DFT results

S3SeTa2, nanosheet by DFT (PBE) (remark: doubtful: it includes the strain energy of another functional's geometry) => enthalpy of formation -1.00 eV per atom
monoclinic GeNbScSiTe8 [Cm, no. 8] by DFT-LDA (remark: doubtful: it includes the strain energy of another functional's geometry) => enthalpy of formation -0.36 eV per atom
trigonal CdMg2O6Zn3 [P31m, no. 157] by r2SCAN+D3(BJ)-ATM => enthalpy of formation -1.98 eV per atom
hexagonal CoPd [P-6m2, no. 187] by DFT (PBEsol) => enthalpy of formation 0.11 eV per atom
rhombohedral InSe by PBE+D3(BJ) => enthalpy of formation -0.48 eV per atom [experiment: formation enthalpy -118 kJ/mol, or -0.611 eV per atom (at 298 K)]
ilmenite-type O3TiZn by DFT (PBEsol) => enthalpy of formation -2.46 eV per atom [experiment: formation enthalpy -309.1 kcal/mol (298 K)]
monoclinic Al2As6Ga3In [Cm, no. 8] by DFT (PBE) => enthalpy of formation -0.36 eV per atom
monoclinic AlGaIn4P6 [Pm, no. 6] by PET-OMat-S (machine-learned potential) => enthalpy of formation -0.31 eV per atom
trigonal Al2CNTi4 [P-3m1, no. 164] by PET-OMAD-S (machine-learned potential) => enthalpy of formation -1.03 eV per atom
Si3Ge [P3m1] by rev-vdW-DF2 => enthalpy of formation 0.04 eV per atom
rhombohedral CrN2W [R3, no. 146] by DFT (PBEsol) => enthalpy of formation -0.53 eV per atom
trigonal Hg2S2SeZn [P3m1, no. 156] by DFT (PBE) (remark: doubtful) => enthalpy of formation -0.31 eV per atom
monoclinic Ge3N8Si3 [Pm, no. 6] by DFT (PBEsol) (remark: doubtful: it includes the strain energy of another functional's geometry) => enthalpy of formation -0.64 eV per atom
triclinic Nb5O15Ta [P1, no. 1] by DFT (PBEsol) => enthalpy of formation -2.70 eV per atom
tetragonal Ba3CaO12Zr4 [P-42m, no. 111] by DFT (PBEsol) => enthalpy of formation -3.36 eV per atom
monoclinic AlInO3 [Cc, no. 9] by PBE+D3 (remark: doubtful: it includes the strain energy of another functional's geometry) => enthalpy of formation -2.12 eV per atom
Sc3Ga2N5 [I4/mmm] by DFT (PBE) (remark: doubtful: it includes the strain energy of another functional's geometry) => enthalpy of formation -1.29 eV per atom
orthorhombic GeO4Sn [Cmmm, no. 65] by TPSS (remark: doubtful: it includes the strain energy of another functional's geometry) => enthalpy of formation -1.68 eV per atom
rhombohedral Ca2FN [R-3m, no. 166] by DFT (PBE) => enthalpy of formation -2.05 eV per atom
monoclinic Ag3KSe2 [C2/m, no. 12] by PET-OMAD-S (machine-learned potential) => enthalpy of formation -0.40 eV per atom
triclinic Al3As6Ga2In [P1, no. 1] by r2SCAN meta-GGA (remark: doubtful: it includes the strain energy of another functional's geometry) => enthalpy of formation -0.51 eV per atom
chalcopyrite CuInS2 by DFT (PBEsol) (remark: doubtful: it includes the strain energy of another functional's geometry) => enthalpy of formation -0.51 eV per atom [experiment: formation enthalpy -222 kJ/mol (give or take 0.034, from 902 to 1,110 K, by Knudsen-cell mass spectrometry)]
BiSbSe2Te [R3m] by DFT-LDA (remark: doubtful: it includes the strain energy of another functional's geometry) => enthalpy of formation -0.22 eV per atom
trigonal InN3Ti2 [P-3m1, no. 164] by DFT (PBEsol) => enthalpy of formation -1.13 eV per atom
chalcopyrite AlCuS2 [I-42d, no. 122] by DFT (PBE) => enthalpy of formation -0.82 eV per atom
Ge6As5P, sheet by r2SCAN meta-GGA (remark: doubtful: it includes the strain energy of another functional's geometry) => enthalpy of formation -0.03 eV per atom
tetragonal AsIn5P4 [I-4m2, no. 119] by DFT (PBE) => enthalpy of formation -0.23 eV per atom
orthorhombic Br3CsPb [Amm2, no. 38] by DFT (PBE) (remark: doubtful: it includes the strain energy of another functional's geometry) => enthalpy of formation -1.40 eV per atom
2H-S2Ta [P63/mmc, no. 194], nanosheet, 1 layer by r2SCAN meta-GGA (remark: doubtful: it includes the strain energy of another functional's geometry) => enthalpy of formation -1.20 eV per atom
monoclinic In4SSe3 [Pm, no. 6] by PBEsol+D3(BJ) (remark: doubtful: it includes the strain energy of another functional's geometry) => enthalpy of formation -0.50 eV per atom
WC-type NNb [P-6m2, no. 187] by PW91 (remark: doubtful: it includes the strain energy of another functional's geometry) => enthalpy of formation -1.20 eV per atom [experiment: NNb (phase not stated): formation enthalpy -236.4 kJ/mol (298.15 K)]
monoclinic GeHfO8SiZr [Pm, no. 6] by r2SCAN+D3(BJ) => enthalpy of formation -2.97 eV per atom